{"formula": "KSbSe₂", "sg": "R3̄m, rhombohedral", "xc": "r²SCAN", "remark": "without LO-TO splitting", "highest optical phonon frequency at Γ [cm^-1]": 182}
{"formula": "V₄Mg₆As₂O₂₁", "sg": "C2, monoclinic", "xc": "r²SCAN", "remark": "without LO-TO splitting", "highest optical phonon frequency at Γ [cm^-1]": 996}
{"formula": "K2NaB3O6", "sg": "C2/c", "xc": "r²SCAN", "remark": "without LO-TO splitting", "highest optical phonon frequency at Γ [cm^-1]": 1557}
{"formula": "Ca₂TlAsTe₄", "sg": "Cm, monoclinic", "xc": "r²SCAN", "remark": "without LO-TO splitting", "highest optical phonon frequency at Γ [cm^-1]": 197}
{"formula": "AlAsO4", "sg": "P3121", "xc": "r²SCAN", "remark": "without LO-TO splitting", "highest optical phonon frequency at Γ [cm^-1]": 1027}
{"formula": "K₂Si₄O₉", "sg": "C2, monoclinic", "xc": "r²SCAN", "remark": "without LO-TO splitting", "highest optical phonon frequency at Γ [cm^-1]": 1176, "experimental value": "K2Si4O9 (P-1): highest zone-centre phonon 1154 cm⁻¹ (powder, micro-Raman)"}
{"formula": "lithium lanthanum oxide Li₃LaO₃", "sg": "P6₃/mmc, hexagonal", "xc": "HSE", "remark": "without LO-TO splitting", "highest optical phonon frequency at Γ [cm^-1]": 882}
{"formula": "Li₂Si₅O₁₁", "sg": "C2, monoclinic", "xc": "r²SCAN+rVV10", "remark": "without LO-TO splitting", "highest optical phonon frequency at Γ [cm^-1]": 1251}
{"formula": "Sr3Ru(CN)4", "sg": "P1", "xc": "r²SCAN+rVV10", "remark": "without LO-TO splitting", "highest optical phonon frequency at Γ [cm^-1]": 1887}
{"formula": "potassium thallium chloride KTlCl₂", "sg": "P4/mmm, tetragonal", "xc": "r²SCAN+rVV10", "remark": "without LO-TO splitting", "highest optical phonon frequency at Γ [cm^-1]": 146}
{"formula": "TlLuSe2", "sg": "R-3m", "xc": "r²SCAN", "remark": "without LO-TO splitting", "highest optical phonon frequency at Γ [cm^-1]": 169}
{"formula": "mercury molybdenum oxide HgMoO₄", "sg": "C2/c, monoclinic", "xc": "r²SCAN", "remark": "without LO-TO splitting", "highest optical phonon frequency at Γ [cm^-1]": 932}
{"formula": "Rb₂KScB₂O₆", "sg": "P3̄m1, trigonal", "xc": "HSE", "remark": "without LO-TO splitting", "highest optical phonon frequency at Γ [cm^-1]": 1190}
{"formula": "gallium aluminum arsenide GaAlAs₂", "sg": "P4̄m2, tetragonal", "xc": "r²SCAN+rVV10", "remark": "without LO-TO splitting", "highest optical phonon frequency at Γ [cm^-1]": 396}
{"formula": "TlSbF₆", "sg": "R3̄, rhombohedral", "xc": "r²SCAN", "remark": "without LO-TO splitting", "highest optical phonon frequency at Γ [cm^-1]": 629}
{"formula": "lithium indium tungsten oxide LiInW₂O₈", "sg": "C2/c, monoclinic", "xc": "r²SCAN", "remark": "without LO-TO splitting", "highest optical phonon frequency at Γ [cm^-1]": 920}